InGa3Se3S (P3m1), Hg substituting for Ga (next to 1 Ga and 3 Se), 8.33% Hg by DFT (LDA) (remark: doubtful) -> net spin moment of the cell 0.000 μB, largest spin moment on one atom 0.000 μB
GaAl4As3Sb2 (R3m) by MACE-MPA-0 (machine-learned potential) (remark: without LO-TO splitting) -> highest zone-center phonon frequency 343 cm-1
Ta2W2CN3 (Cmm2), neutral antisite tungsten on the tantalum sublattice (WTa), 32-atom cell by WC -> density of states within about 0.4 eV of the Fermi level 0.273 states/eV per atom
(11-20) NiAg surface (P-6m2), 5.4 Å film by DFT (LDA) (remark: doubtful) -> density of states within about 0.2 eV of the Fermi level 1.369 states/eV per atom, largest spin moment on one atom 0.552 μB
(001) Ti3CN2 surface (I4/mmm), 19.1 Å film by PET-MAD-S 1.6 (machine-learned potential) -> surface energy 1.3 J/m2
(100) WMo2 surface (Fmmm), 7.8 Å film by r2SCAN+rVV10 -> density of states within about 0.2 eV of the Fermi level 0.887 states/eV per atom
(11-20) ScCdInO4 surface (R3m), 8.5 Å film by PET-MAD-S 1.6+D3(BJ) (machine-learned potential) -> surface energy 1.3 J/m2
PbAs2O6 (P-31m) by DFT-PBEsol -> shear modulus (Hill average) 58.63 GPa, Young's modulus (Hill average) 152.0 GPa, elastic constant C11 272.0 GPa, elastic constant C12 113.2 GPa, elastic constant C13 67.26 GPa, elastic constant C33 149.2 GPa
Pt (Fm-3m), neutral H interstitial, 27-atom cell, from the pure elements by DFT-PBEsol -> formation energy 0.5 eV
(110) TiSiO4 surface (Imm2), 14.6 Å film by DFT-HSE06 -> ionization energy 7.1 eV
NbVP2 (Imm2) by PET-MAD-S 1.6 (machine-learned potential) (remark: without LO-TO splitting) -> highest zone-center phonon frequency 388 cm-1
GaAlTe2 (P3m1) by PBE+D3 -> formation energy -0.4 eV/atom
(010) GeSi2N4 surface (P21/m), 4.4 Å film by DFT (LDA) -> surface energy 3.0 J/m2
Ge4Si (Imma), neutral antisite silicon on the germanium sublattice (SiGe) (site 4 of 4), 30-atom cell by SCAN -> computed widest gap near the Fermi level 0.503 eV, computed gap between filled and empty levels 0.503 eV; vs observed: undoped Ge0.8Si0.2 (diamond, random alloy, Fd-3m): band gap 0.85 eV (300 K)
In2GaAl2P5 (Cm), neutral antisite indium on the aluminum sublattice (InAl) (site 1 of 2), 30-atom cell, from the pure elements by MACE-MPA-0 (machine-learned potential) -> formation energy 0.8 eV
CoTe2 (Pnnm) by DFT-r2SCAN -> density of states within about 0.2 eV of the Fermi level 0.893 states/eV per atom
rhombohedral perovskite LaCuO3 by MACE-MPA-0 (machine-learned potential) -> formation energy -2.2 eV/atom
1T-HfTe2, lutetium-for-hafnium substitution (LuHf), 25% Lu by PBE+D3(BJ) -> density of states within about 0.4 eV of the Fermi level 0.261 states/eV per atom
In2GaSe3, isolated sheet by DFT-PBEsol -> formation energy -0.5 eV/atom
MoAlGe (P3212) by DFT-PBE -> volume 15 Å³/atom
w-BN, sulfur-for-nitrogen substitution (SN), 1 in 36 by DFT-PBEsol (remark: doubtful: the moment doesn't fit the electron count, so bands are partly filled on this k-mesh) -> computed widest gap near the Fermi level 4.321 eV, computed gap between filled and empty levels 0.000 eV; vs observed: undoped BN (h-BN, P63/mmc): band gap 6.1 eV
La2CuO4 (Fmmm) by PBE+U -> density of states within about 0.4 eV of the Fermi level 0.210 states/eV per atom
SnGeBi4Te8 (P-1), sheet, 2 layers by HSE06@PBE -> computed smallest direct gap 0.898 eV
Ga3AlPAs3 (Amm2), cadmium-for-gallium substitution (CdGa) (next to 3 As and 1 P), 8.33% Cd by DFT-PBE -> lattice constant a 4.006 Å, lattice constant b 8.092 Å, lattice constant c 11.46 Å, mean distance from the doped site to its 4 nearest neighbours 2.610 Å, change in volume per atom 1.193 %
BiSbSeTe2 (R3m) by r2SCAN+D3(BJ) -> volume 32 Å³/atom
MoSeS (P-3m1), sheet, 1 layer by PW91 (remark: doubtful) -> electron affinity 3.5 eV
RbAuC2N2 (R-3) by HSE06@PBE -> computed band gap 4.2 eV
Mo2N (R-3m), (10-11) surface, 4.9 Å film by DFT (LDA) -> mean distance to the nearest neighbour 2.040 Å, distance between the film's outermost nuclei 3.070 Å, shortest distance between two atoms 2.015 Å
NiPt (R-3m), (11-20) surface, 6.7 Å film by MEAM (force field) -> surface energy 2.1 J/m2
(111) fluorite-type NiSi2 surface, 6.2 Å film by DFT (LDA) -> density of states within about 0.2 eV of the Fermi level 0.427 states/eV per atom
monoclinic GeP (C2/m), sheet, 2 layers by rev-vdW-DF2 -> mean electron effective mass 0.32 m_e
ScSbSeTe2 (R3m), isolated sheet, 1 layer by r2SCAN+D3(BJ) (remark: doubtful) -> ionization energy 5.3 eV